DFT results

- cubic Ga4P3As [P-43m]: GFN1-xTB (tight binding) volume per atom 22.8 Å^3/atom
- Pb3SnSe4 [C2/m]: r2SCAN+rVV10 volume per atom 28.4 Å^3/atom
- SrLi2SiTe4 [I-42m], +2.4% biaxial strain in the (001) plane: PBEsol+D3(BJ) volume per atom 27.9 Å^3/atom
- rhombohedral TaMo6 [R-3m], +1% biaxial strain in the (0001) plane: r2SCAN+SOC volume per atom 16.1 Å^3/atom
- orthorhombic TaNbGe [Fmmm]: HISS+SOC volume per atom 16.6 Å^3/atom
- cubic Gd3GaO [Pm-3m], -3.6% uniaxial strain along [001]: MACE-MPA-0 (machine-learned potential) (remark: not the ground state) volume per atom 21.7 Å^3/atom
- cubic CaSiO3 perovskite [Pm-3m]: SCAN volume per atom 9.1 Å^3/atom; vs expt.: CaSiO3 (P-1): volume = 13.23 Å³/atom (diffraction)
- trigonal Mg2In2Se5 [P-3m1]: LDA volume per atom 25.0 Å^3/atom
- InGa2AlAs4 [I-4]: r2SCAN volume per atom 24.1 Å^3/atom
- ZnAl2GeO6 [R3]: rigid-ion Morse (force field) volume per atom 9.0 Å^3/atom
- cubic GeF4 [I-43m], at 3 GPa: LDA volume per atom 12.2 Å^3/atom; vs expt.: GeF4 (I-43m) at ambient pressure: volume = 16.50 Å³/atom (diffraction)
- Ti2Pd3 [C2/m]: r2SCAN+rVV10 volume per atom 15.1 Å^3/atom; vs expt.: Ti2Pd3 (Cmcm): volume = 15.33 Å³/atom (diffraction)
- tetragonal InO [I4/mmm]: MS2 volume per atom 18.2 Å^3/atom
- tetragonal MnCoZn4 [P4/mmm], -3% uniaxial strain along [100]: PBEsol volume per atom 12.5 Å^3/atom
- tetragonal VNi2Si2 [I4/mmm]: HISS volume per atom 12.3 Å^3/atom
- orthorhombic HgBe3S2Se2 [Cmm2]: r2SCAN-L volume per atom 18.6 Å^3/atom